DFT-r2SCAN run on NaCl-type sodium bromide, -2% [001] uniaxial strain finished: mean atomic volume = 25.7 A^3/atom [experiment: unstrained NaBr (Fm-3m): volume = 26.65 Å³/atom (305 K, diffraction)]
PET-MAD-S 1.6 (machine-learned potential) run on B2 ScRu (No. 221) finished: mean atomic volume = 16.3 A^3/atom [experiment: volume = 16.43 Å³/atom (diffraction)]
PET-MAD-S 1.6+D3(BJ) (machine-learned potential) run on cubic perovskite RbMgF3 (Pm-3m) finished: mean atomic volume = 13.2 A^3/atom
DFT-PBEsol run on HfTa₂C₃ (hafnium tantalum carbide) (No. 139) finished: mean atomic volume = 11.3 A^3/atom